Simulation summary

Calculations on Y substituting for Zr (14-fold site) in Zr3Pt5 [P4/mmm] (1 in 12) with r²SCAN yield a lattice constant a of 3.507 Å, a lattice parameter c of 11.67 Å, an average distance from the dopant site to its 14 nearest neighbors of 3.129 Å and a relative variation of the volume per atom of 0.853 %. With optB88-vdW, we obtain for the (110) surface of TiNb2Cu [P4mm] (6.9 Å slab) a near-Fermi-level density of states (DOS, window half-width ≈ 0.2 eV) of 1.118 states/eV per atom. With BEEF-vdW, we obtain for Sr5Ca [P-62m] a ΔHf of 0.01 eV atom⁻¹. Calculations on a neutral Zr vacancy (15-fold site) in Zr3AuC [Cmcm] (30-atom cell) with r²SCAN+SOC yield a near-Fermi-level density of states (DOS, window half-width ≈ 0.4 eV) of 0.674 states/eV per atom. Calculations on the (11-20) surface of Mg2Cd3S5 [R-3m] (7.5 Å slab) with HISS (remark: doubtful: it includes the strain energy of another functional's geometry) yield a specific surface energy of 0.75 J/m2. Calculations on VCoSi [Pnma] with r²SCAN yield a lattice constant a of 5.930 Å, a cell length b of 3.517 Å, a lattice parameter c of 6.772 Å, a volumetric mass density of 6.489 g/cm³, a nearest-neighbor distance averaged over all atoms of 2.316 Å and a shortest interatomic distance d_min of 2.225 Å. Experiment gives VCoSi (Pnma) a = 5.941 Å (powder, Guinier X-ray diffraction, on the paper's own axes). With r²SCAN, we obtain for a neutral Co vacancy (next to 3 Ga and 6 Hf) in Hf3Co2Ga4 [P3] (27-atom cell) a near-Fermi-level density of states (DOS, window half-width ≈ 0.4 eV) of 0.444 states/eV per atom. With r²SCAN, we obtain for RuPt [P-6m2] a near-Fermi-level density of states (DOS, window half-width ≈ 0.4 eV) of 1.341 states/eV per atom. With r²SCAN+D3(BJ), we obtain for the (100) surface of In4GaAs2Sb3 [I-4m2] (4.4 Å film) a CBM depth below vacuum of 4.24 eV. Calculations on double perovskite Ca2MnWO6 with r²SCAN (remark: not the ground state) yield a lattice constant a of 5.434 Å, a cell length b of 5.653 Å and a lattice parameter c of 9.461 Å. Experimentally, it has a = 5.462 Å (295 K, neutron powder diffraction, on the paper's own axes). With HSE, we obtain for the (010) surface of K2SrZn2S4 [C2/m] (6.0 Å slab) a nearest-neighbor distance averaged over all atoms of 2.518 Å, a film thickness measured between the outermost atomic centers of 7.022 Å and a shortest interatomic distance d_min of 2.213 Å. With HISS, we obtain for the (11-20) surface of ilmenite NiTiO3 [R-3] (7.5 Å film) (remark: not the ground state) a magnetic moment of 0.40 μ_B/atom. With r²SCAN, we obtain for a tin substitutional on nickel in nickel nitride [P6322] (sublattice concentration 1/18) a near-Fermi-level density of states (DOS, window half-width ≈ 0.4 eV) of 0.530 states/eV per atom. Calculations on MgHfN2 [P3m1] with LDA (VWN) yield a calculated electronic band gap of 2.28 eV. Calculations on a neutral native bismuth interstitial in NaGeBiTe3 [P3m1] (24-atom supercell, referenced to the pure elements) with GGA-PBEsol yield an E_form of 2.61 eV. Calculations on Pd2CuSn [P4/mmm] with GGA-PBEsol yield a near-Fermi-level density of states (DOS, window half-width ≈ 0.4 eV) of 0.404 states/eV per atom.